{"formula": "β-BaV2P4O14", "xc": "HSE06", "remark": "doubtful", "calculated widest band gap in the vicinity of the Fermi level [eV]": 3.199}
{"formula": "rhombohedral ZnIn2TiO6", "sg": "R3, rhombohedral", "case": "V_In× (site 2 of 2), 40-atom cell", "xc": "PBEsol", "calculated widest band gap in the vicinity of the Fermi level [eV]": 2.223, "calculated gap between the highest occupied and lowest unoccupied levels [eV]": 0.000}
{"formula": "monoclinic RbNbS3", "sg": "Cm, monoclinic", "case": "Bi_S (site 3 of 4), 1 in 18", "xc": "LDA", "calculated widest band gap in the vicinity of the Fermi level [eV]": 0.566, "calculated gap between the highest occupied and lowest unoccupied levels [eV]": 0.194}
{"formula": "monoclinic SrS2", "sg": "C2/c, monoclinic", "case": "V_S×, 24-atom cell", "xc": "ωB97X", "calculated widest band gap in the vicinity of the Fermi level [eV]": 7.450, "calculated gap between the highest occupied and lowest unoccupied levels [eV]": 7.450, "lab value": "SrS2 (C2/c): band gap = 2.47 eV (nanostructure, diffuse reflectance)"}
{"formula": "NiAs-type MgTe", "sg": "P63/mmc, hexagonal", "case": "Rh_Mg, 1 in 18", "xc": "revM11", "remark": "doubtful", "calculated widest band gap in the vicinity of the Fermi level [eV]": 4.734, "calculated gap between the highest occupied and lowest unoccupied levels [eV]": 4.734, "lab value": "undoped MgTe (F-43m): band gap = 3.6 eV"}
{"formula": "tetragonal K2NaMnCl6", "sg": "I4/m, tetragonal", "xc": "r2SCAN", "calculated widest band gap in the vicinity of the Fermi level [eV]": 1.462, "calculated gap between the highest occupied and lowest unoccupied levels [eV]": 0.715}
{"formula": "MnN2Cl2", "sg": "C2/m", "case": "neutral N vacancy, 35-atom cell", "xc": "HSE06", "remark": "not the ground state", "calculated widest band gap in the vicinity of the Fermi level [eV]": 4.587, "calculated gap between the highest occupied and lowest unoccupied levels [eV]": 4.587, "cell spin magnetic moment [μB]": 38, "largest local magnetic moment (spin contribution) [μB]": 4.618}
{"formula": "zircon (ZrSiO4)", "case": "C_Si, 12.5% C", "xc": "r²SCAN0", "calculated widest band gap in the vicinity of the Fermi level [eV]": 7.341, "calculated gap between the highest occupied and lowest unoccupied levels [eV]": 7.341, "lab value": "undoped ZrSiO4 (I41/amd): band gap = 7.1 eV (estimate from synchrotron-excited luminescence spectra)"}
{"formula": "monoclinic SbFeO2F2", "sg": "C2/c, monoclinic", "case": "Se_O, 1 in 12", "xc": "HSE06", "calculated widest band gap in the vicinity of the Fermi level [eV]": 1.793, "calculated gap between the highest occupied and lowest unoccupied levels [eV]": 1.793, "cell spin magnetic moment [μB]": 0.000, "largest local magnetic moment (spin contribution) [μB]": 4.224}
{"formula": "orthorhombic Cs4Au2AsBi", "sg": "Amm2, orthorhombic", "case": "Ge_Bi, 1 in 4", "xc": "SOGGA", "remark": "doubtful", "calculated widest band gap in the vicinity of the Fermi level [eV]": 0.338}
{"formula": "trigonal Zn6S3Se2Te", "sg": "P3m1, trigonal", "case": "V_Zn× (site 6 of 6), 36-atom cell", "xc": "HSE06", "calculated widest band gap in the vicinity of the Fermi level [eV]": 1.898, "calculated gap between the highest occupied and lowest unoccupied levels [eV]": 0.000}
{"formula": "monoclinic ordered SrS0.25Se0.75", "sg": "P2/c, monoclinic", "case": "Te_Se (site 3 of 3), 1 in 12", "xc": "PBEsol+D3(BJ)", "calculated widest band gap in the vicinity of the Fermi level [eV]": 2.336, "calculated gap between the highest occupied and lowest unoccupied levels [eV]": 2.336}
{"formula": "monoclinic Sn3PtS7Se", "sg": "Cm, monoclinic", "case": "N_S (site 4 of 5), 1 in 14", "xc": "DD-r²SCANH", "calculated widest band gap in the vicinity of the Fermi level [eV]": 1.849, "calculated gap between the highest occupied and lowest unoccupied levels [eV]": 1.849, "cell spin magnetic moment [μB]": 1, "largest local magnetic moment (spin contribution) [μB]": 0.751}
{"formula": "monoclinic ordered CdS0.4Se0.6", "sg": "C2, monoclinic", "xc": "DD-RSH-CAM", "calculated widest band gap in the vicinity of the Fermi level [eV]": 2.185, "calculated gap between the highest occupied and lowest unoccupied levels [eV]": 2.185}
{"formula": "trigonal Sr3Ga3Ge2NbO14", "sg": "P321, trigonal", "xc": "r2SCAN", "calculated widest band gap in the vicinity of the Fermi level [eV]": 4.053, "calculated gap between the highest occupied and lowest unoccupied levels [eV]": 4.053}
{"formula": "double perovskite Sr2AlNbO6", "case": "Zn_Al, 1 in 4", "xc": "HSE06", "calculated widest band gap in the vicinity of the Fermi level [eV]": 3.770, "calculated gap between the highest occupied and lowest unoccupied levels [eV]": 0.000, "largest local magnetic moment (spin contribution) [μB]": 0.149}